First-principles data

When rhombohedral lanthanum aluminum oxide (R-3c, no. 167) is calculated with r2SCAN+D3(BJ), the highest Γ-point phonon frequency of the simulation cell is 779.2 1/cm.
We ran r2SCAN on In2Tl3Cl2Br3 (Cm, no. 8) and found that its highest Γ-point phonon frequency of the simulation cell is 124.3 1/cm.
When Ca2SbN3 (C2/c, no. 15) is calculated with r2SCAN, the highest Γ-point phonon frequency of the simulation cell is 661.3 1/cm.
We ran HSE06 on SnInSb (F-43m, no. 216) and found that its highest Γ-point phonon frequency of the simulation cell is 102.7 1/cm.
We ran r2SCAN on SrMgGe (Pnma) and found that its highest Γ-point phonon frequency of the simulation cell is 252.2 1/cm.
When Ga3InAsN3 (Pm, no. 6) is calculated with r2SCAN, the highest Γ-point phonon frequency of the simulation cell is 606.8 1/cm and the InGa3As4–InGa3N4 mixing energy (Pm endmembers as reference) is 167.1 meV per atom.
We ran r2SCAN on Cd2Hg2SSe3 (Pm) and found that its highest Γ-point phonon frequency of the simulation cell is 262.3 1/cm and its Cd4SSe3–Hg4SSe3 mixing energy (Pm endmembers as reference) is 4.701 meV per atom.
We ran HSE06 on ZnHgCd2S3Se (Pm, no. 6) and found that its highest Γ-point phonon frequency of the simulation cell is 298.7 1/cm and its Cd3ZnS3Se–Hg3ZnS3Se mixing energy (Pm endmembers as reference) is 1.645 meV per atom.
We ran SOGGA on Ga2Cd2AuAgTe6 (P1, no. 1) and found that its highest Γ-point phonon frequency of the simulation cell is 217.8 1/cm.
When AlPd2Ta (P4/mmm, no. 123) is calculated with PET-OMAD-S (machine-learned potential), the highest Γ-point phonon frequency of the simulation cell is 336.6 1/cm.
We ran PBE0 on SnTiO4 (I-4m2, no. 119) and found that its highest Γ-point phonon frequency of the simulation cell is 832.1 1/cm and its TiO2–SnO2 mixing energy (I41/amd endmembers as reference) is 41.36 meV per atom.
When Cs2Rb2AuI3 (Cmmm) is calculated with WC, the highest Γ-point phonon frequency of the simulation cell is 91.92 1/cm.
When AuV (P4/mmm, no. 123) is calculated with PET-OMat-S (machine-learned potential), the highest Γ-point phonon frequency of the simulation cell is 204.2 1/cm.
We ran N12 on Fe2AsPTe2 (P-1, no. 2) and found that its highest Γ-point phonon frequency of the simulation cell is 438.0 1/cm and its FePTe–FeAsTe mixing energy (P21/c endmembers as reference) is 7.845 meV per atom.
We ran rVV10 on NaCl-type magnesium selenide and found that its highest Γ-point phonon frequency of the simulation cell is 311.3 1/cm.
We ran HSE06 on HgMg2ZnSeTe3 (Amm2) and found that its highest Γ-point phonon frequency of the simulation cell is 280.3 1/cm and its HgZn3SeTe3–HgMg3SeTe3 mixing energy (Amm2 endmembers as reference) is 22.95 meV per atom.
We ran PBEsol on KNa3SiCN4 (Cm) and found that its highest Γ-point phonon frequency of the simulation cell is 1963 1/cm.
We ran SevenNet-l3i5 (machine-learned potential) on nickel monoxide (R-3m, no. 166) ([11-20] axis strained uniaxially by -2.25%) and found that its highest Γ-point phonon frequency of the simulation cell is 394.8 1/cm, its total energy per atom referenced to zero strain is 2.972 meV per atom and its uniaxial stress σ (positive in tension) is -4.462 GPa.
When Ga3AlGeSb2Te (Cm, no. 8) is calculated with HSE06, the highest Γ-point phonon frequency of the simulation cell is 352.3 1/cm and the Ga4GeSb2Te–Al4GeSb2Te mixing energy (I-42m endmembers as reference) is 1.098 meV per atom.
When SnAl2Se (I-42d, no. 122) is calculated with r2SCAN, the highest Γ-point phonon frequency of the simulation cell is 347.3 1/cm.
We ran r2SCAN on In4NP2As (Pm) and found that its highest Γ-point phonon frequency of the simulation cell is 490.0 1/cm.
When In3NiSr (Fmm2, no. 42) is calculated with PBEsol, the highest Γ-point phonon frequency of the simulation cell is 225.6 1/cm.
We ran r2SCAN on iron monoxide (Cmc21, no. 36) (with the lattice vectors of MnO) and found that its highest Γ-point phonon frequency of the simulation cell is 448.8 1/cm and its largest local magnetic moment (spin contribution) is 3.375 μ_B. Experimentally, FeO (Fm-3m) has an ordered moment of 4.03 μB (for Fe, for the composition Fe₀.₉₉O, at 8 K, by neutron diffraction, on a powder).
When MgCdSe2 (P1) is calculated with PBEsol, the highest Γ-point phonon frequency of the simulation cell is 300.7 1/cm.
When ZnAg2GeS4 (Pc, no. 7) is calculated with PBEsol, the highest Γ-point phonon frequency of the simulation cell is 376.2 1/cm.
When MgZnO2 (Pmmn, no. 59) is calculated with r2SCAN+D3(BJ)-ATM, the highest Γ-point phonon frequency of the simulation cell is 552.2 1/cm.
We ran PBEsol on NbNaO2 (R3m, no. 160) and found that its highest Γ-point phonon frequency of the simulation cell is 628.9 1/cm.
We ran HSE06 on GaAlAsSb (Cc, no. 9) and found that its highest Γ-point phonon frequency of the simulation cell is 349.2 1/cm and its Al2AsSb–Ga2AsSb mixing energy (I-42d endmembers as reference) is 3.184 meV per atom.
We ran PBEsol on Ba2RaSe3 (P-3m1, no. 164) (remark: doubtful: it relaxed to a cell whose proportions differ from the given one's by over 8%) and found that its highest Γ-point phonon frequency of the simulation cell is 151.7 1/cm.
We ran r2SCAN on InCuMgS3 (Cm, no. 8) and found that its highest Γ-point phonon frequency of the simulation cell is 365.5 1/cm.
We ran HSE06 on PdCuSr2Cl8 (Fmmm, no. 69) (remark: not the ground state) and found that its highest Γ-point phonon frequency of the simulation cell is 314.8 1/cm and its SrCuCl4–SrPdCl4 mixing energy (I4/mcm endmembers as reference) is -0.212 meV per atom.
We ran PET-OMAD-S (machine-learned potential) on Zn2Mg2S3Se (Cmm2, no. 35) and found that its highest Γ-point phonon frequency of the simulation cell is 342.6 1/cm.